Within RPBE, the (11-20) surface of CdHgSeTe (space group R3m) (6.7 Å film) is found to have an ionization energy of 5.1 eV.
Within GGA-PBE, rutile ruthenium(IV) oxide is found to have a density of states within about 0.4 eV of the Fermi level of 0.678 states/eV per atom.
Sr5CaNb2O8 (space group I4/mmm) was studied in GGA-PBE (remark: doubtful: it includes the strain energy of another functional's geometry), where its energy of mixing from Ca3NbO4 and Sr3NbO4 in the Pm-3m structure equals 11.61 meV/atom.
Within GGA-PBEsol, the (010) face of ordered Hf0.8Zr0.2N (space group Immm) (9.1 Å slab) is found to have a density of states within about 0.2 eV of the Fermi level of 0.397 states/eV per atom.
Mg2Cd6Se4Te3S (space group Cm) was studied in HSE06@PBE, where its calculated band gap equals 1.5 eV.
Within GGA-PBE, tantalum (space group Im-3m) is found to have a density of states within about 0.4 eV of the Fermi level of 1.308 states/eV per atom, a Drude plasma energy (mean over directions) of 8.723 eV and a resistivity times mean free path, ρλ (mean over directions) of 4.288 10⁻¹⁶ Ω m². Experiment gives it a plasma energy of 6.2 eV.
Within GGA-PBE, ordered ZnSe0.5Te0.5 (space group P3m1) is found to have a lattice constant a of 4.212 Å, a lattice constant c of 6.916 Å, a density of 5.273 g/cm³, a mean distance to the nearest neighbour of 2.536 Å and a shortest distance between two atoms of 2.486 Å.
Within GGA-PBE, the (100) face of ordered InP0.6As0.4 (space group I-4m2) (8.4 Å slab) is found to have a calculated smallest direct gap of 1.074 eV. In experiments on InP0.6As0.4 (alloy, F-43m), the band gap is 0.93 eV (film, 4 K, photoluminescence).
Within DFT-LDA, a sheet of TiOCl (space group Pmmn) (1 layer) is found to have a cleavage energy of 0.2 J/m2.
Within MEAM (force field), the (10-10) face of L11 NiCu (3.6 Å slab) is found to have a surface energy of 1.5 J/m2.
Within r2SCAN+D3(BJ), a sheet of SnGeS2Se2 (space group C2/m) (1 layer) is found to have an energy of formation of -0.3 eV/atom.
Within GGA-PBEsol, the (010) face of ordered Ge0.5Sn0.5O2 (space group Cmmm) (13.3 Å slab) is found to have an electron affinity of 7.1 eV.
Within r²SCAN, a Zr_W center in WMo2 (space group P-3m1) (doped with 11.1% zirconium) is found to have a density of states within about 0.4 eV of the Fermi level of 0.526 states/eV per atom.
Within GGA-PBE, the (100) face of YZnAsO (space group P4/nmm) (7.9 Å slab) is found to have an ionization energy of 3.6 eV.
A neutral W vacancy in W (space group Im-3m) (32-atom cell, from the pure elements) was studied in revTPSS (remark: doubtful: it includes the strain energy of another functional's geometry), where its defect formation energy equals 4.1 eV. Measurements on W (bcc, Im-3m) find a vacancy formation energy of 3.6 eV (quenching).
Within SevenNet-0 (machine-learned potential), Ti substituting for Hf in HfZrO4 (space group Cmmm) (1 in 4) is found to have a substitution energy of 1.8 eV.